According to PBE, the orthorhombic Mo4Ta (010) surface (Fmmm, No. 69) (6.7 Å slab) has an average DOS within approximately ±0.2 eV of the Fermi level of 0.996 states/eV per atom. At the PBEsol level, triclinic ordered Hf0.75Zr0.25O2 (P1, No. 1) shows a mean atomic volume of 11.0 Å³/atom. At the PBEsol level, a neutral boron antisite on the carbon site in a sheet of B6C3SeS2 (36 atoms per supercell) shows an out-of-plane distance between the outermost atoms of 2.934 Å, a mean outward displacement of first-shell atoms from the defect site of 0.041 Å and a maximum displacement of a host atom from its unrelaxed position of 0.090 Å. At the r2SCAN level, a neutral aluminum antisite on the molybdenum site in hexagonal Al5Mo (P6322, No. 182) (48 atoms per supercell) shows an average DOS within approximately ±0.4 eV of the Fermi level of 0.265 states/eV per atom. At the PBE+D3(BJ) level, monoclinic PdTa2S6 (C2/m, No. 12) shows a mean atomic volume of 18.7 Å³/atom. In experiments on it, the volume is 19.25 Å³/atom (diffraction). At the PBEsol level, the neutral silicon vacancy in β-silicon nitride (P63/m, No. 176) (N-rich limit, 28-atom supercell) shows an E_form of 8.98 eV. According to PBE, neutral hydrogen at an interstitial site in trigonal MoTiN2 (P-3m1, No. 164) (biaxially strained by +0.5% in the (0001) plane, supercell of 36 atoms, pure-element chemical potentials) has an E_form of 1.42 eV. At the SevenNet-l3i5 (machine-learned potential) level, Pd2Ni3 (I4/mmm) (remark: doubtful: it relaxed to a cell whose proportions differ from the given one's by over 8%) shows a compression modulus of 179 GPa. At the PBE level, neutral oxygen at an interstitial site in rhombohedral ordered Ga0.5Al0.5P (R3m, No. 160) (28 atoms per supercell) shows a maximum displacement of a host atom from its unrelaxed position of 0.447 Å. According to r²SCAN+rVV10, a sheet of α-SnO (P4/nmm) (1 layer) has an EA of 2.41 eV. In the lab, SnO (P4/nmm) shows an electron affinity of 3.8 eV (printed film about 4 nm thick, UPS). At the HSE06@PBE level, the monoclinic ordered In0.25Ga0.75N (010) surface (Cm, No. 8) (8.2 Å slab) shows a computed band gap of 2.26 eV. In the lab, In0.25Ga0.75N (alloy, P63mc) shows a band gap of 2.55 eV (film, 105 nm, 295 K, optical transmission). According to PBE+D3(BJ), vanadium on the molybdenum site (next to 6 Se) in trigonal ordered MoS0.5Se1.5 (P3m1, No. 156) (1 out of 8) has a lattice parameter a of 3.249 Å, a lattice parameter c of 12.44 Å, an average of the 6 shortest interatomic distances from the doping site of 2.472 Å and a volume change per atom of -0.774 %. At the HSE06@PBE level, a 2D form of ε-indium monoselenide (P-6m2, No. 187) (thickness 1 layer) shows an EA of 4.13 eV. Experimentally, InSe (layered, R3m) has an electron affinity of 4.45 eV (few layers). At the SevenNet-0 (machine-learned potential) level, Sr2CaMgF8 (I4/mmm) shows an E_f of -3.71 eV/atom. According to optB88-vdW, a 2D form of orthorhombic WTaS4 (Pmma, No. 51) (number of layers: 4) has a vacuum work function of 6.10 eV. According to RPBE, double perovskite cesium silver indium bromide (Fm-3m, No. 225) has a mean atomic volume of 37.0 Å³/atom.